Computed values

TaNbSi [P3m1, #156] / DFT (PBEsol) / elastic Debye temperature: 260.2 K
ZrHfC [R3m, #160] / SevenNet-l3i5 (machine-learned potential) / elastic constant C44: 21.51 GPa / Poisson's ratio (Hill average): 0.339 / longitudinal speed of sound in a polycrystal: 4.467 km/s / transverse speed of sound in a polycrystal: 2.205 km/s / elastic Debye temperature: 284.1 K
boron nitride [F-43m, #216], -1.5% (001) biaxial strain / GFN1-xTB (tight binding) / volume: 5.8 Å³/atom; vs expt.: unstrained BN (F-43m): volume = 5.91 Å³/atom (diffraction)
tetragonal CsAuI3 perovskite [I4/mmm] / HSE06@PBE / computed band gap: 0.75 eV; vs expt.: band gap = 1.31 eV (mixed-valence double perovskite, direct)
Ti3AlC [Pm-3m] / DFT (PBE) / density of states within about 0.2 eV of the Fermi level: 0.609 states/eV per atom
GaAlP2 [R3m] / DFT (PBEsol) / bulk modulus: 86 GPa
LT-TiPtGe / rSCAN / hole mass (harmonic mean over directions): 0.623 m_e
Sn3SiO8 [Immm] / DFT (PBEsol) / formation energy: -1.95 eV/atom